Relaxed structures from a DFT study of Be on Ta's site in Ta3N5 (Cmcm)

They can include metastable forms and reference structures, such as a clean host or a free molecule. Learned potentials proposed many of the starting structures, and made any amorphous part.

A periodic cell (BeN50Ta29, atomic moments summing to 0.7 μB), relaxed in r2SCAN with forces of up to 0.22 eV/Å left:
80
Lattice="0 -10.2616 0 0 0 10.2984 -9.6807 -5.1308 0" pbc="T T T"
Ta -7.727 -11.67 0.613
Ta -3.867 -11.642 0.637
Ta -5.803 -6.512 0.639
Ta -1.941 -6.537 0.623
N -9.68 -12.269 0.73
Ta -9.672 -6.492 0.677
N -5.806 -12.258 0.766
N -7.746 -7.114 0.764
N -3.871 -7.123 0.766
N -1.932 -1.98 0.766
N -7.726 -9.819 1.243
N -3.849 -9.796 1.243
N 0.001 -9.784 1.214
N -5.83 -4.665 1.24
N -1.958 -4.682 1.244
N -9.679 -7.588 2.535
N -7.752 -12.676 2.579
Ta -7.705 -8.302 2.567
Ta -3.871 -8.258 2.59
Ta -0.008 -8.218 2.574
N -5.797 -7.61 2.568
N -1.931 -7.535 2.576
Ta -1.987 -3.161 2.566
Ta -5.831 -3.128 2.594
N -3.883 -2.47 2.573
N -9.674 -14.99 3.871
N -3.857 -9.787 3.936
N -5.815 -4.659 3.934
N -7.769 -9.795 3.958
N -1.899 -4.654 3.955
N -5.806 -12.231 4.388
N -0.007 -7.202 4.429
N -7.723 -7.123 4.36
N -3.87 -7.099 4.386
Ta -9.673 -6.65 4.408
N -1.949 -1.986 4.364
Ta -7.772 -11.694 4.59
Ta -3.874 -11.635 4.552
Ta -5.798 -6.499 4.562
Ta -1.91 -6.543 4.576
N -0.001 -9.917 5.224
Ta -7.732 -8.889 5.763
Ta -3.823 -8.886 5.782
Ta -5.845 -3.747 5.788
Ta -1.939 -3.75 5.767
N -7.704 -13.363 5.93
Be -0.109 -8.384 5.937
N -5.814 -8.307 5.927
N -1.955 -8.236 5.936
N -3.851 -3.173 5.925
N -9.671 -8.085 5.97
N -3.844 -10.755 6.385
N -7.82 -10.722 6.409
N -5.828 -5.625 6.386
N -1.873 -5.585 6.405
N -5.785 -12.982 7.748
Ta -7.742 -12.321 7.676
Ta -3.868 -12.289 7.738
N -0.004 -7.845 7.713
Ta -5.795 -7.16 7.739
Ta -1.932 -7.173 7.695
N -7.723 -7.852 7.784
N -3.883 -7.845 7.755
N -1.946 -2.709 7.778
Ta -9.672 -7.305 7.958
N -9.678 -5.65 8.99
N -7.678 -10.77 9.082
N -3.872 -10.764 9.092
N -5.804 -5.636 9.091
N -1.99 -5.632 9.086
N -7.747 -13.442 9.53
N -1.932 -8.307 9.538
Ta -0.004 -8.877 9.609
N -9.677 -8.387 9.571
N -5.786 -8.317 9.57
N -3.889 -3.184 9.568
Ta -7.671 -8.95 9.693
Ta -3.861 -8.909 9.689
Ta -5.825 -3.78 9.687
Ta -2.009 -3.812 9.7

A periodic cell (BeN50Ta29, atomic moments summing to 0.7 μB), relaxed in r2SCAN with forces of up to 0.23 eV/Å left:
80
Lattice="0 -10.2616 0 0 0 10.2984 -9.6807 -5.1308 0" pbc="T T T"
Ta -7.741 -11.645 0.591
Ta -3.877 -11.617 0.625
Ta -5.816 -6.483 0.625
Ta -1.953 -6.511 0.613
N -7.756 -7.09 0.75
N -0.011 -7.112 0.717
Ta -9.679 -6.469 0.664
N -5.819 -12.233 0.751
N -3.884 -7.096 0.754
N -1.94 -1.954 0.75
N -7.74 -9.796 1.225
N -3.862 -9.771 1.23
N -0.012 -9.758 1.197
N -1.968 -4.656 1.232
N -5.843 -4.639 1.225
N -0.006 -2.43 2.521
N -7.766 -12.655 2.57
Ta -7.715 -8.282 2.553
Ta -3.883 -8.232 2.577
Ta -0.018 -8.194 2.56
N -5.81 -7.585 2.553
N -1.943 -7.511 2.562
Ta -5.842 -3.1 2.577
Ta -1.995 -3.132 2.552
N -3.89 -2.443 2.556
N -9.666 -14.964 3.859
N -7.776 -9.775 3.944
N -3.867 -9.761 3.924
N -5.815 -4.633 3.918
N -1.904 -4.627 3.94
N -7.733 -7.101 4.346
N -1.953 -1.958 4.347
N -5.808 -12.2 4.363
N -0.027 -7.186 4.427
N -3.884 -7.07 4.368
Ta -9.679 -6.622 4.394
Ta -3.881 -11.612 4.535
Ta -5.809 -6.472 4.546
Ta -7.784 -11.686 4.581
Ta -1.927 -6.512 4.556
N -0.011 -9.888 5.212
Ta -7.744 -8.868 5.743
Ta -3.847 -8.866 5.767
Ta -5.832 -3.724 5.771
Ta -1.942 -3.723 5.755
N -7.671 -13.328 5.911
Be -0.271 -8.371 5.92
N -5.827 -8.285 5.913
N -1.982 -8.21 5.922
N -3.852 -3.139 5.909
N 0 -2.929 5.955
N -7.848 -10.701 6.395
N -3.861 -10.728 6.371
N -5.83 -5.602 6.371
N -1.89 -5.558 6.39
Ta -7.758 -12.307 7.644
N -5.787 -12.957 7.742
Ta -3.878 -12.262 7.727
N -3.897 -7.817 7.744
N -0.026 -7.827 7.68
Ta -5.808 -7.132 7.725
Ta -1.951 -7.14 7.694
N -7.733 -7.828 7.77
N -1.954 -2.688 7.767
Ta -9.679 -7.282 7.944
N -0.01 -0.495 8.976
N -7.688 -10.747 9.066
N -3.879 -10.739 9.079
N -5.816 -5.609 9.077
N -1.999 -5.605 9.074
N -7.764 -13.42 9.507
N -1.944 -8.278 9.526
Ta -0.017 -8.855 9.594
N -5.796 -8.293 9.556
N -3.898 -3.159 9.56
N -0.007 -3.229 9.56
Ta -7.681 -8.925 9.674
Ta -3.874 -8.885 9.678
Ta -5.837 -3.752 9.668
Ta -2.02 -3.783 9.688

A periodic cell (BeN50Ta29, charge -1), relaxed in r2SCAN with forces of up to 0.30 eV/Å left:
80
Lattice="0 -10.2616 0 0 0 10.2984 -9.6807 -5.1308 0" pbc="T T T"
Ta -7.725 -11.656 0.612
Ta -3.866 -11.646 0.627
Ta -5.828 -6.517 0.624
Ta -1.97 -6.525 0.607
Ta -0.008 -1.462 0.644
N -0.014 -7.221 0.726
N -5.808 -12.242 0.754
N -7.742 -7.143 0.777
N -3.896 -7.115 0.753
N -1.964 -2.019 0.768
N -7.758 -9.811 1.225
N -3.886 -9.791 1.233
N -5.823 -4.66 1.233
N -1.952 -4.681 1.222
N -0.016 -10.041 1.743
N -0.019 -2.588 2.55
N -7.739 -12.657 2.566
Ta -7.779 -8.282 2.598
Ta -3.904 -8.248 2.592
Ta -0.026 -8.139 2.61
N -5.816 -7.57 2.586
N -1.977 -7.531 2.571
Ta -1.952 -3.151 2.598
Ta -5.826 -3.116 2.596
N -3.9 -2.436 2.587
N -0.008 -10.048 3.207
N -3.867 -9.791 3.923
N -5.835 -4.657 3.93
N -1.961 -4.664 3.95
N -7.748 -9.797 3.953
N -0.013 -7.049 4.319
N -5.829 -12.256 4.417
N -7.763 -7.089 4.375
N -3.881 -7.124 4.411
N -1.944 -1.961 4.383
Ta -3.875 -11.638 4.54
Ta -5.827 -6.509 4.539
Ta -7.79 -11.684 4.572
Ta -1.916 -6.554 4.574
Ta -0.008 -1.275 4.587
Ta -7.744 -8.892 5.757
Ta -3.801 -8.882 5.769
Ta -5.893 -3.753 5.773
Ta -1.952 -3.756 5.752
N -7.836 -13.443 5.946
N -5.809 -8.308 5.922
N -1.87 -8.296 5.938
N -3.884 -3.185 5.924
N -0.004 -3.069 5.891
N 0 -0.358 6.3
Be -9.63 -14.04 6.358
N -7.741 -10.736 6.399
N -3.841 -10.746 6.377
N -5.857 -5.615 6.379
N -1.939 -5.602 6.399
N -5.806 -12.943 7.716
Ta -7.704 -12.301 7.679
Ta -3.843 -12.282 7.713
N -7.781 -7.791 7.73
N -3.887 -7.824 7.724
Ta -5.835 -7.154 7.709
Ta -1.976 -7.179 7.669
Ta -9.677 -7.023 7.677
N -1.905 -2.648 7.726
N -0.004 -7.911 7.793
N -7.778 -10.763 9.073
N -3.884 -10.758 9.079
N -5.808 -5.628 9.078
N -1.928 -5.635 9.072
N -0.01 -0.438 9.217
N -7.721 -13.446 9.545
Ta -0.013 -8.777 9.544
N -5.833 -8.311 9.521
N -1.974 -8.315 9.537
N -3.868 -3.182 9.519
N -0.009 -3.146 9.534
Ta -7.772 -8.917 9.679
Ta -3.903 -8.909 9.69
Ta -5.805 -3.781 9.692
Ta -1.939 -3.786 9.677

A periodic cell (BeN100Ta59, charge -3), relaxed in r2SCAN:
160
Lattice="5.8084 -5.1308 10.2984 5.8084 -5.1308 -10.2984 13.553 5.1308 0" pbc="T T T"
Ta 15.485 -1.354 -9.69
N 13.555 -1.959 -9.549
N 5.821 -4.649 -9.081
Ta 9.679 -3.111 -7.726
Ta 13.553 -3.105 -7.737
N 11.63 -2.415 -7.736
N 15.487 -2.422 -7.737
N 9.689 -4.638 -6.382
N 13.548 -4.645 -6.379
N 15.493 0.481 -6.382
N 5.621 -4.595 -6.335
N 9.697 -1.963 -5.937
N 13.557 -1.968 -5.916
N 17.412 -1.987 -5.924
N 21.283 -1.932 -5.916
Ta 9.671 -6.471 -5.759
Ta 11.614 -1.37 -5.767
Ta 15.489 -1.361 -5.768
Ta 19.34 -1.294 -5.755
Ta 7.703 -1.435 -5.715
Be 5.202 -4.213 -4.711
Ta 13.546 -3.756 -4.535
Ta 17.427 -3.757 -4.54
Ta 9.635 -3.713 -4.526
Ta 15.537 1.388 -4.527
N 3.925 -3.175 -4.402
N 15.485 -3.163 -4.392
N 19.354 -3.174 -4.402
N 7.773 -3.072 -4.395
N 11.621 -3.14 -4.395
N 13.56 1.975 -4.393
N 9.651 -5.596 -3.926
N 13.544 -5.609 -3.923
N 7.707 -0.462 -3.896
N 11.617 -0.475 -3.919
N 15.508 -0.481 -3.929
N 19.138 -0.482 -3.944
N 11.611 -7.819 -2.577
Ta 9.669 -7.126 -2.583
Ta 13.55 -7.147 -2.568
N 9.708 -2.725 -2.555
N 13.557 -2.711 -2.573
N 17.416 -2.702 -2.582
N 21.28 -2.659 -2.587
Ta 7.71 -2.058 -2.641
Ta 3.936 -2.05 -2.607
Ta 11.616 -2.027 -2.575
Ta 15.489 -2.014 -2.581
Ta 19.328 -1.927 -2.645
N 11.62 2.433 -2.577
N 15.49 2.407 -2.584
Ta 13.569 3.106 -2.579
N 5.814 -2.561 -2.398
N 9.693 -5.609 -1.222
N 13.555 -5.617 -1.22
N 17.429 -5.607 -1.23
N 21.296 -5.599 -1.234
N 3.853 -0.482 -1.226
N 7.787 -0.479 -1.22
N 11.621 -0.484 -1.224
N 15.479 -0.483 -1.227
N 19.39 -0.459 -1.218
N 9.668 -8.287 -0.77
N 13.549 -8.293 -0.76
N 15.492 -3.156 -0.76
N 19.35 -3.148 -0.763
N 9.685 1.978 -0.767
N 13.55 1.973 -0.763
N 3.857 -3.168 -0.748
N 7.772 -3.164 -0.744
N 11.636 -3.155 -0.745
Ta 11.606 -8.889 -0.605
Ta 9.69 -3.759 -0.617
Ta 13.563 -3.769 -0.608
Ta 17.441 -3.75 -0.626
Ta 5.823 -3.72 -0.648
Ta 21.27 -3.735 -0.633
Ta 7.751 1.357 -0.632
Ta 11.619 1.369 -0.621
Ta 15.491 1.373 -0.624
Ta 9.687 -6.504 0.626
Ta 13.539 -6.517 0.639
Ta 17.423 -6.495 0.614
Ta 3.872 -1.368 0.603
Ta 7.758 -1.365 0.595
Ta 11.627 -1.375 0.623
Ta 15.485 -1.362 0.62
Ta 19.36 -1.344 0.606
Ta 13.551 3.772 0.616
N 11.61 -7.097 0.753
N 15.492 -7.097 0.754
N 5.814 -1.953 0.762
N 9.692 -1.967 0.775
N 13.559 -1.973 0.773
N 17.422 -1.961 0.761
N 21.288 -1.962 0.753
N 11.612 3.168 0.753
N 15.486 3.164 0.759
N 9.693 -4.651 1.235
N 13.554 -4.656 1.232
N 5.795 -4.637 1.24
N 17.425 -4.642 1.224
N 21.275 -4.638 1.215
N 3.884 0.482 1.221
N 7.748 0.49 1.225
N 11.621 0.484 1.22
N 15.477 0.488 1.227
N 9.652 -7.571 2.558
N 13.562 -7.603 2.564
Ta 5.801 -3.109 2.566
Ta 9.673 -3.123 2.588
Ta 13.559 -3.136 2.602
Ta 17.426 -3.107 2.574
Ta 21.287 -3.112 2.576
N 3.869 -2.427 2.575
N 7.744 -2.429 2.58
N 11.622 -2.445 2.583
N 15.492 -2.423 2.58
N 19.355 -2.417 2.577
Ta 11.618 2.029 2.571
Ta 15.479 2.038 2.578
N 13.546 2.699 2.561
Ta 11.592 -8.257 2.652
N 5.813 -4.643 3.931
N 9.628 -4.642 3.938
N 13.617 -4.644 3.942
N 17.434 -4.641 3.924
N 11.605 0.48 3.913
N 15.493 0.5 3.924
N 11.612 -6.902 4.216
N 5.802 -1.96 4.393
N 9.678 -1.96 4.392
N 17.426 -1.959 4.39
N 21.295 -1.983 4.392
N 13.556 -1.946 4.389
Ta 9.717 -6.524 4.544
Ta 7.736 -1.365 4.53
Ta 11.615 -1.365 4.531
Ta 15.491 -1.354 4.534
Ta 19.371 -1.369 4.536
Ta 13.561 -3.774 5.746
Ta 5.804 -3.756 5.768
Ta 9.677 -3.772 5.762
Ta 17.437 -3.757 5.767
Ta 15.477 1.389 5.77
N 3.867 -3.155 5.908
N 7.742 -3.158 5.913
N 11.618 -3.164 5.91
N 15.495 -3.15 5.912
N 9.691 -5.618 6.381
N 11.613 -0.483 6.371
N 15.494 -0.468 6.374
N 19.368 -0.477 6.379
N 9.678 -2.693 7.725
N 13.557 -2.679 7.726
Ta 11.621 -2.019 7.722
Ta 15.491 -2.011 7.723
N 19.357 -0.479 9.064
N 11.619 -3.162 9.532
Ta 9.679 -3.773 9.674

A periodic cell (BeN100Ta59, charge -1), relaxed in r2SCAN with forces of up to 0.19 eV/Å left:
160
Lattice="5.8084 -5.1308 10.2984 5.8084 -5.1308 -10.2984 13.553 5.1308 0" pbc="T T T"
Ta 15.488 -1.366 -9.673
N 13.553 -1.971 -9.538
N 5.81 -4.893 -8.562
Ta 9.688 -3.106 -7.728
Ta 13.558 -3.103 -7.72
N 11.616 -2.412 -7.725
N 15.475 -2.415 -7.72
N 5.816 -4.895 -7.109
N 9.686 -4.647 -6.388
N 13.548 -4.648 -6.377
N 15.473 0.498 -6.382
N 9.676 -1.993 -5.896
N 13.551 -1.97 -5.902
N 21.3 -1.957 -5.94
N 17.434 -1.941 -5.931
Ta 9.678 -6.494 -5.793
Ta 11.612 -1.379 -5.757
Ta 15.5 -1.346 -5.773
Ta 7.708 -1.427 -5.724
Ta 19.374 -1.258 -5.736
Ta 9.644 -3.754 -4.535
Ta 13.553 -3.75 -4.535
Ta 17.432 -3.736 -4.548
N 19.363 -3.069 -4.454
Ta 15.519 1.402 -4.524
N 7.722 -3.192 -4.354
N 11.617 -3.16 -4.384
N 15.498 -3.16 -4.398
N 3.823 -3.1 -4.389
N 13.546 2.005 -4.347
N 19.45 -0.356 -4.038
N 9.662 -5.614 -3.934
N 13.574 -5.612 -3.929
N 7.75 -0.491 -3.901
N 11.622 -0.48 -3.916
N 15.502 -0.474 -3.929
Be 6.287 -3.889 -3.834
N 11.616 -7.835 -2.551
Ta 9.616 -7.121 -2.596
Ta 13.63 -7.134 -2.589
N 9.694 -2.7 -2.565
N 13.563 -2.706 -2.579
N 17.442 -2.656 -2.6
N 21.272 -2.655 -2.602
Ta 3.914 -2.092 -2.648
Ta 7.771 -2.033 -2.574
Ta 11.63 -2.024 -2.574
Ta 15.498 -1.998 -2.59
Ta 19.355 -1.908 -2.64
N 11.62 2.45 -2.558
Ta 13.557 3.139 -2.559
N 5.857 -2.816 -2.543
N 15.478 2.455 -2.538
N 9.671 -5.613 -1.228
N 13.574 -5.619 -1.231
N 17.443 -5.605 -1.23
N 21.283 -5.611 -1.226
N 3.917 -0.499 -1.226
N 7.751 -0.49 -1.212
N 11.629 -0.491 -1.221
N 15.472 -0.482 -1.227
N 19.367 -0.459 -1.237
Ta 11.613 -8.761 -0.807
N 9.646 -8.298 -0.782
N 13.581 -8.309 -0.778
N 3.881 -3.17 -0.766
N 11.634 -3.172 -0.762
N 15.501 -3.166 -0.778
N 19.357 -3.14 -0.811
N 9.679 1.97 -0.765
N 7.778 -3.159 -0.728
N 13.549 1.98 -0.734
Ta 9.699 -3.764 -0.602
Ta 13.569 -3.767 -0.617
Ta 21.262 -3.758 -0.625
Ta 5.821 -3.723 -0.632
Ta 17.442 -3.747 -0.631
Ta 7.751 1.358 -0.614
Ta 11.61 1.363 -0.609
Ta 15.504 1.377 -0.618
Ta 9.656 -6.52 0.615
Ta 13.586 -6.521 0.612
Ta 17.437 -6.491 0.61
Ta 3.882 -1.374 0.601
Ta 7.77 -1.374 0.63
Ta 11.627 -1.377 0.624
Ta 15.487 -1.372 0.611
Ta 19.349 -1.352 0.603
N 11.618 -7.224 0.693
N 15.504 -7.091 0.747
N 21.283 -1.96 0.743
Ta 13.553 3.697 0.652
N 5.827 -1.981 0.763
N 9.699 -1.984 0.777
N 13.561 -1.992 0.767
N 17.424 -1.972 0.752
N 11.595 3.137 0.764
N 15.515 3.137 0.759
N 9.722 -4.675 1.23
N 13.545 -4.673 1.224
N 17.444 -4.639 1.218
N 21.279 -4.635 1.215
N 3.879 0.484 1.217
N 7.756 0.485 1.233
N 11.596 0.467 1.227
N 15.516 0.467 1.223
N 5.808 -4.661 1.25
N 13.581 -7.523 2.55
N 13.557 2.555 2.531
Ta 11.614 -8.126 2.594
N 9.652 -7.523 2.554
Ta 5.81 -3.12 2.563
Ta 9.691 -3.145 2.601
Ta 13.558 -3.146 2.591
Ta 17.423 -3.118 2.575
Ta 21.277 -3.098 2.578
N 11.629 -2.454 2.584
N 3.897 -2.428 2.58
N 7.758 -2.441 2.582
N 15.493 -2.443 2.578
N 19.351 -2.414 2.576
Ta 11.622 2.013 2.58
Ta 15.489 2.009 2.568
N 5.804 -4.659 3.94
N 9.654 -4.664 3.945
N 13.563 -4.672 3.941
N 17.427 -4.649 3.932
N 11.601 0.484 3.926
N 15.514 0.478 3.923
N 11.62 -7.055 4.305
N 5.819 -1.972 4.399
N 9.691 -1.965 4.391
N 13.56 -1.975 4.388
N 17.424 -1.974 4.397
N 21.278 -1.967 4.38
Ta 7.75 -1.367 4.525
Ta 11.624 -1.367 4.536
Ta 15.489 -1.371 4.538
Ta 9.714 -6.582 4.589
Ta 19.359 -1.389 4.557
Ta 5.813 -3.761 5.726
Ta 9.693 -3.792 5.743
Ta 15.483 1.387 5.74
Ta 13.56 -3.781 5.758
Ta 17.428 -3.761 5.774
N 3.872 -3.165 5.916
N 7.749 -3.173 5.926
N 11.626 -3.162 5.911
N 15.496 -3.16 5.917
N 9.745 -5.614 6.41
N 11.662 -0.464 6.371
N 15.461 -0.464 6.373
N 19.365 -0.462 6.416
N 9.706 -2.667 7.72
N 13.563 -2.699 7.723
Ta 11.649 -2.004 7.717
Ta 15.491 -2.008 7.728
N 19.354 -0.43 9.221
N 11.631 -3.156 9.53
Ta 9.709 -3.791 9.664

A periodic cell (BeN100Ta59, charge +1), relaxed in r2SCAN with forces of up to 0.50 eV/Å left:
160
Lattice="5.8084 -5.1308 10.2984 5.8084 -5.1308 -10.2984 13.553 5.1308 0" pbc="T T T"
Ta 15.49 -1.376 -9.684
N 13.556 -1.96 -9.543
N 5.82 -4.617 -9.024
Ta 9.685 -3.105 -7.73
Ta 13.538 -3.119 -7.737
N 11.617 -2.423 -7.732
N 15.478 -2.44 -7.737
N 5.821 -4.718 -6.351
N 9.674 -4.639 -6.39
N 13.547 -4.639 -6.381
N 15.492 0.498 -6.389
N 5.803 -2.046 -5.891
N 9.681 -1.961 -5.926
N 13.55 -1.959 -5.921
N 21.327 -1.953 -5.936
N 17.407 -1.946 -5.934
Ta 19.366 -1.583 -5.925
Ta 9.707 -6.477 -5.774
Ta 11.611 -1.36 -5.767
Ta 15.467 -1.345 -5.771
Ta 7.727 -1.41 -5.736
N 5.812 -4.714 -5.088
Ta 13.538 -3.752 -4.539
Ta 9.64 -3.733 -4.534
Ta 17.408 -3.734 -4.515
Ta 15.537 1.397 -4.534
Be 5.726 -3.162 -4.364
N 15.495 -3.158 -4.393
N 3.865 -3.112 -4.385
N 7.765 -3.108 -4.388
N 11.618 -3.139 -4.399
N 13.558 1.995 -4.392
N 19.366 -2.96 -4.349
N 9.679 -5.61 -3.937
N 13.544 -5.606 -3.934
N 7.741 -0.464 -3.915
N 11.616 -0.466 -3.929
N 15.506 -0.474 -3.935
N 11.626 -7.833 -2.577
Ta 9.704 -7.13 -2.58
Ta 13.569 -7.139 -2.588
N 5.802 -2.683 -2.61
N 9.7 -2.697 -2.571
N 13.555 -2.696 -2.583
Ta 3.864 -2.029 -2.609
Ta 7.753 -2.038 -2.628
Ta 11.622 -2.006 -2.592
Ta 15.477 -1.997 -2.58
N 11.619 2.435 -2.577
N 15.472 2.429 -2.568
Ta 13.552 3.118 -2.587
N 17.403 -2.696 -2.55
N 21.327 -2.698 -2.549
Ta 19.365 -2.159 -2.358
N 19.358 -0.502 -1.344
N 9.685 -5.603 -1.231
N 13.564 -5.602 -1.236
N 17.393 -5.612 -1.228
N 21.341 -5.613 -1.229
N 3.862 -0.477 -1.235
N 7.764 -0.479 -1.235
N 11.633 -0.474 -1.23
N 15.463 -0.475 -1.225
N 9.711 -8.287 -0.75
N 13.564 -8.276 -0.764
N 3.866 -3.162 -0.783
N 7.745 -3.162 -0.792
N 15.468 -3.152 -0.754
N 11.617 -3.146 -0.764
N 9.685 1.983 -0.764
N 13.55 1.993 -0.751
Ta 5.807 -3.727 -0.724
N 19.363 -3.239 -0.747
Ta 11.645 -8.876 -0.626
Ta 13.534 -3.754 -0.621
Ta 17.353 -3.786 -0.596
Ta 21.377 -3.785 -0.6
Ta 9.677 -3.741 -0.633
Ta 7.75 1.361 -0.638
Ta 11.621 1.374 -0.633
Ta 15.485 1.382 -0.634
Ta 9.661 -6.466 0.609
Ta 13.585 -6.478 0.603
Ta 17.431 -6.509 0.617
Ta 3.885 -1.356 0.589
Ta 7.746 -1.364 0.589
Ta 11.612 -1.374 0.609
Ta 15.478 -1.367 0.617
Ta 19.353 -1.354 0.649
Ta 13.559 3.787 0.613
N 11.622 -7.058 0.747
N 5.814 -2 0.711
N 17.422 -1.966 0.742
N 21.29 -1.961 0.733
N 15.497 -7.099 0.752
N 9.679 -1.973 0.75
N 13.548 -1.963 0.762
N 11.626 3.174 0.766
N 15.494 3.175 0.759
N 17.401 -4.651 1.23
N 5.809 -4.648 1.158
N 9.666 -4.635 1.22
N 13.559 -4.638 1.22
N 21.32 -4.648 1.227
N 3.893 0.487 1.215
N 7.729 0.483 1.215
N 11.586 0.483 1.219
N 15.519 0.486 1.22
Ta 11.62 -8.131 2.501
Ta 5.827 -3.126 2.544
N 19.358 -2.404 2.541
Ta 11.564 1.992 2.54
Ta 15.556 1.998 2.538
N 9.674 -7.535 2.557
N 13.56 -7.537 2.565
Ta 9.68 -3.112 2.582
Ta 13.545 -3.118 2.588
Ta 17.412 -3.105 2.573
Ta 21.294 -3.096 2.568
N 3.899 -2.442 2.55
N 7.745 -2.429 2.563
N 11.617 -2.419 2.575
N 15.487 -2.418 2.573
N 13.56 2.654 2.554
N 5.818 -4.647 3.905
N 9.701 -4.647 3.922
N 13.535 -4.649 3.926
N 17.431 -4.633 3.919
N 11.623 0.51 3.941
N 15.494 0.508 3.94
N 5.814 -1.971 4.367
N 17.427 -1.953 4.375
N 21.297 -1.964 4.367
N 9.684 -1.945 4.38
N 13.556 -1.945 4.38
Ta 7.749 -1.359 4.52
Ta 11.622 -1.352 4.532
Ta 15.485 -1.352 4.532
Ta 19.364 -1.365 4.538
Ta 9.696 -6.53 4.553
Ta 5.823 -3.754 5.746
Ta 9.69 -3.763 5.745
Ta 13.557 -3.763 5.745
Ta 17.436 -3.747 5.759
Ta 15.513 1.396 5.781
N 3.875 -3.163 5.908
N 7.751 -3.154 5.899
N 11.622 -3.136 5.899
N 15.493 -3.138 5.9
N 9.687 -5.596 6.379
N 11.658 -0.45 6.383
N 15.454 -0.452 6.382
N 19.368 -0.468 6.374
N 9.685 -2.686 7.716
N 13.557 -2.685 7.72
Ta 11.625 -2.013 7.717
Ta 15.488 -2.016 7.717
N 19.373 -0.467 9.091
N 11.624 -3.152 9.529
Ta 9.691 -3.763 9.663
